## TlGaSb2O8 (Imm2)
r2SCAN+rVV10 results
B0: 193 GPa

## Cs2KAgF6 (Fm-3m)
PBE results
atomic volume: 20.8 A^3/atom
experiment: volume = 19.31 Å³/atom (diffraction)

## Bi2O2IBr (P4/nmm, No. 129)
HSE06+D3 results
atomic volume: 21.6 A^3/atom

## Mn3Ge2O8 (C2, No. 5)
r2SCAN+U results
formation energy from the elements: -1.97 eV per atom

## CoBeB (cobalt beryllium boride) (Cmcm, No. 63)
PBE results
atomic volume: 7.8 A^3/atom

## Na-Li-Sn compound Na2LiSn (F-43m, No. 216)
derived from the RPA on formation and cohesion (on PBEsol's orbitals) results
random-phase approximation (RPA) formation energy E_f normalized per Na atom: -0.44 eV

## ScInO3 (scandium indium oxide) (R3c, No. 161)
r2SCAN results
atomic volume: 12.2 A^3/atom

## Cu2HfS2Cl2 (P-3m1, No. 164)
HSE06 results
theoretical band gap: 0.34 eV

## Mg2VO3 (magnesium vanadium oxide) (Imm2, No. 44)
r2SCAN results
maximum atomic magnetic moment μ_max: 2.07 μB
magnetization: 0.00 T
energy of the lowest non-ferromagnetic order relative to the ferromagnetic state: -393 meV per magnetic atom

## Mg2Cu3Si (magnesium copper silicide) (P63/mmc, No. 194)
r2SCAN results
crystal density: 5.30 g/cm3
energy relative to competing phases: -74 meV/atom
cohesive energy of the solid: 3.54 eV per atom
N(EF): 0.20 per eV per atom

## InCrBr3 (indium chromium bromide) (C2/c, No. 15)
r2SCAN+rVV10 results
net magnetic moment μ: 0.00 μ_B/atom

## defect chalcopyrite HgAl2Se4 (I-4)
r2SCAN+rVV10 results
crystal density: 5.30 g/cm3
energy relative to competing phases: -33 meV/atom
cohesive energy of the solid: 3.53 eV per atom
experiment: HgAl2Se4 (spinel, Fd-3m): density = 6.06 g/cm³ (metastable high-pressure phase, X-ray density)

## Li2FeS2 (lithium iron sulfide) (P3m1, No. 156)
r2SCAN+rVV10 results
remark: the magnetic order is undecided
net magnetic moment μ: 0.00 μ_B/atom

## ordered Ba0.5Sr0.5S (R-3m, No. 166)
HSEsol results
formation energy from the elements: -2.35 eV per atom

## CsMgScF6 (cesium magnesium scandium fluoride) (Imma, No. 74)
r2SCAN results
atomic volume: 16.4 A^3/atom

## LiMg(CN2)(N3) (P21/m, No. 11)
r2SCAN results
crystal density: 2.16 g/cm3
energy relative to competing phases: 77 meV/atom
cohesive energy of the solid: 4.80 eV per atom

## Y-Ag-Al compound YAgAl (P-62m, No. 189)
r2SCAN results
formation energy from the elements: -0.45 eV per atom

## K3GaAs2 (potassium gallium arsenide) (Ibam, No. 72)
rev-vdW-DF2 results
formation energy from the elements: -0.49 eV per atom

## FeThI5Br (P1, No. 1)
r2SCAN+U results
formation energy from the elements: -1.11 eV per atom

## AuScO2 (gold scandium oxide) (R-3m, No. 166)
HSE06 results
net magnetic moment μ: 0.00 μ_B/atom

## CsPdBr3 (cesium palladium bromide) (Pm-3m, No. 221)
r2SCAN+rVV10 results
crystal density: 5.53 g/cm3
energy relative to competing phases: -34 meV/atom
cohesive energy of the solid: 3.05 eV per atom

## K2SrWO5 (Fmm2)
r2SCAN results
net magnetic moment μ: 0.00 μ_B/atom

## CsSi (cesium silicide) (Cmcm, No. 63)
r2SCAN results
formation energy from the elements: 0.01 eV per atom

## La3Mo4O16F (P-1)
r2SCAN+rVV10 results
modulus of elasticity in shear: 29 GPa
Young's modulus E: 75 GPa